| crystal | space group | case | method | remark | result | experiment |
|---|---|---|---|---|---|---|
| Ta₂VMnCo₂ intermetallic | C2/m, No. 12 | - | TASK | doubtful | density of states within about 0.2 eV of the Fermi level 0.951 states/eV per atom; spin polarisation near the Fermi level -19.41 %; largest spin moment on one atom 2.952 μB | - |
| calcium titanium oxide (Ca₂TiO₄) | I4/mmm, No. 139 | at the lattice parameters of Ca₂SiO₄ | DFT-HSE06 | - | theoretical smallest direct gap 4.032 eV | - |
| strontium gold phosphide (Sr₂AuP) | Fm3̄m, No. 225 | - | PBEsol+D3(BJ) | - | formation energy -0.94 eV per atom | - |
| Zr₂Si₂TeSe | P4mm, No. 99 | (110) biaxial strain, ε = -1% | DFT-r2SCAN | - | volume 20.6 Å³ per atom | - |
| In₄SnGeS₂ | I4̄, No. 82 | - | HISS | - | hole mass (harmonic mean over directions) 0.954 m_e; energy of mixing from In2SnS and In2GeS in the I-42d structure 7.600 meV/atom | - |
| ordered PbSe₀.₅Te₀.₅ | P4/nmm, No. 129 | (001) biaxial strain, ε = +2.4% | DFT-r2SCAN | - | theoretical smallest direct gap 0.828 eV | unstrained PbSe0.5Te0.5 (alloy, Fm-3m): band gap 0.3 eV (300 K, optical gap) |
| Bi2TeO6 | Ccce | on the lattice of Bi2SeO6 | GW (G0W0@HSE06) | - | theoretical band gap 3.04 eV | - |
| cadmium mercury beryllium telluride (CdHg₂Be₂Te₅) | R3m, No. 160 | - | DFT-r2SCAN | - | formation energy -0.29 eV per atom | - |